Calculated properties

Sr2Sn (Fm-3m, no. 225), at 2 GPa
functional: DFT (PBEsol)
volume: 38.7 A^3/atom
experimental value: Sr2Sn (Pnma) at ambient pressure: volume = 37.95 Å³/atom (diffraction)

Cu3Au-type Mn3Pt, -1.2% uniaxial strain along [110]
functional: DFT (PBEsol)
remark: doubtful
volume: 12.0 A^3/atom
experimental value: unstrained Mn3Pt (Pm-3m): volume = 14.08 Å³/atom (diffraction)

GaB2NSb2 (P3m1, no. 156)
functional: DFT (PBEsol)
volume: 16.1 A^3/atom

CaNi4O8 (R-3m, no. 166), -1.5% uniaxial strain along [0001]
functional: PET-OMat-S (machine-learned potential)
volume: 12.0 A^3/atom

WRu3Cu2 (P4/mmm, no. 123)
functional: DFT (PBEsol)
volume: 13.2 A^3/atom

SrLaAu4 (Cmmm)
functional: r2SCAN+D3(BJ)-ATM
volume: 24.7 A^3/atom

wurtzite InAs (P63mc, no. 186), -4.5% biaxial strain in the (0001) plane
functional: PET-OMAD-S (machine-learned potential)
volume: 26.5 A^3/atom
experimental value: unstrained InAs (F-43m): volume = 27.79 Å³/atom (diffraction)

Pt7Ni2 (P-31m, no. 162), +0.8% biaxial strain in the (11-20) plane
functional: SevenNet-0 (machine-learned potential)
volume: 14.9 A^3/atom

AgRhO2 (P63/mmc, no. 194)
functional: r2SCAN meta-GGA
volume: 12.8 A^3/atom

TiV5C3 (R3, no. 146)
functional: r2SCAN meta-GGA
volume: 11.1 A^3/atom

NiAs-type AlP (P63/mmc, no. 194), at 8 GPa
functional: GFN1-xTB (tight binding)
volume: 16.2 A^3/atom

ordered Sn0.25Si0.375Ge0.375 (Cm, no. 8)
functional: GFN1-xTB (tight binding)
volume: 25.1 A^3/atom

KNaZn2Sb2 (P-3m1)
functional: SOGGA
volume: 27.2 A^3/atom

CdHfO3 (R-3)
functional: r2SCAN meta-GGA
volume: 13.1 A^3/atom

TiPt4Al3 (P4/mmm)
functional: N12
volume: 14.6 A^3/atom

Cs3RbNa2P2 (P3m1, no. 156)
functional: SCAN
volume: 37.3 A^3/atom

fluorite-type FeSi2, +2.4% biaxial strain in the (001) plane
functional: MS2
volume: 13.0 A^3/atom
experimental value: unstrained FeSi2 (P4/mmm): volume = 12.88 Å³/atom (diffraction)

Mo2Si (I4/mcm, no. 140)
functional: SevenNet-l3i5 (machine-learned potential)
volume: 14.6 A^3/atom

MoPt3 (Pmmn, no. 59), -1.6% biaxial strain in the (100) plane
functional: PET-OMat-S (machine-learned potential)
volume: 15.2 A^3/atom

B2Al2N3As (Cmm2, no. 35)
functional: HSE06 hybrid DFT
volume: 10.2 A^3/atom

CuAu5 (Cmmm, no. 65)
functional: DFT (PBEsol)
volume: 16.2 A^3/atom

GaAl2Sb3 (I-4m2, no. 119), at 0.5 GPa
functional: DFT (PBEsol)
volume: 28.8 A^3/atom

ZnAg3 (Pmmm)
functional: SevenNet-0 (machine-learned potential)
volume: 17.3 A^3/atom

LiZrIrGe (F-43m, no. 216)
functional: vdW-DF-cx
volume: 15.3 A^3/atom

ScIn2AlN4 (Pmm2)
functional: HSE06 hybrid DFT
volume: 11.2 A^3/atom

Ti2N2S (I4/mmm)
functional: r2SCAN meta-GGA
volume: 16.6 A^3/atom

AlGaTe2 (Cm)
functional: DFT-LDA
volume: 29.6 A^3/atom

In3AlPAs3 (R3m, no. 160)
functional: DFT (PBEsol)
volume: 26.1 A^3/atom

TeO3 (R-3c), -1.6% biaxial strain in the (10-10) plane
functional: DFT (PBEsol)
volume: 11.4 A^3/atom
experimental value: unstrained TeO3 (R-3c): volume = 11.27 Å³/atom (diffraction)

MgIn2GeN4 (I-42m, no. 121), -1.5% biaxial strain in the (100) plane
functional: DFT (PBEsol)
volume: 13.4 A^3/atom

Ag2HgGeSe2Te2 (Fmm2), +1.5% uniaxial strain along [100]
functional: SG4
volume: 28.6 A^3/atom

VRu (P4/nmm)
functional: SOGGA11
volume: 14.0 A^3/atom
experimental value: VRu (Pm-3m): volume = 13.50 Å³/atom (diffraction)